Calculated properties

Within PET-OMAD-S (machine-learned potential), stannite Cu2ZnGeS4 (I-42m) is found to have a bulk modulus of 82 GPa.

Within PET-OMAD-S (machine-learned potential), rock-salt LiCl (Fm-3m) (at 7.5 GPa) is found to have a bulk modulus of 67 GPa. As measured, LiCl (Fm-3m) at ambient pressure has a bulk modulus of 31.53 GPa (298 K, adiabatic).

Within PET-OMAD-S (machine-learned potential), 3R-calcium disilicide (No. 166) is found to have a bulk modulus of 62 GPa.

Within DFT (PBEsol), B3 aluminum monophosphide is found to have a bulk modulus of 87 GPa. Experimentally, AlP (F-43m) has a bulk modulus of 95 GPa.

Within DFT (PBEsol), Mg4NiAg3Sb4 (No. 215) is found to have a bulk modulus of 72 GPa.

Within DFT (PBEsol), ordered AlAs0.25P0.75 (No. 215) is found to have a bulk modulus of 83 GPa.

β-LiPb (No. 221) was studied in DFT (PBEsol), where its bulk modulus equals 36 GPa.

B1 caesium hydride was studied in DFT (PBEsol), where its bulk modulus equals 10 GPa. As measured, CsH (Fm-3m) has a bulk modulus of 8 GPa (powder, high-pressure X-ray diffraction).

W (Im-3m) was studied in DFT (PBE), where its bulk modulus equals 307 GPa. In the lab, it shows a bulk modulus of 323.2 GPa (298 K, isothermal).

B2 IrAl (Pm-3m) was studied in PET-OMAD-S (machine-learned potential), where its bulk modulus equals 227 GPa.

In2AlP2As (No. 119) was studied in PET-OMAD-S (machine-learned potential), where its bulk modulus equals 66 GPa.

Cs4HF3 (No. 221) was studied in DFT (PBEsol), where its bulk modulus equals 21 GPa.

BN (boron nitride) (No. 187) was studied in rev-vdW-DF2, where its bulk modulus equals 139 GPa. In the lab, BN (zinc blende, F-43m) shows a bulk modulus of 400 GPa (300 K).

ZrNbC (R3m) was studied in DFT (PBEsol), where its bulk modulus equals 171 GPa.

Within DFT-LDA, Y3AgIr2 (No. 164) is found to have a bulk modulus of 129 GPa.

wurtzite beryllium telluride was studied in PET-OMAD-S (machine-learned potential), where its bulk modulus equals 59 GPa. When BeTe (F-43m) is measured, the bulk modulus is 66.8 GPa.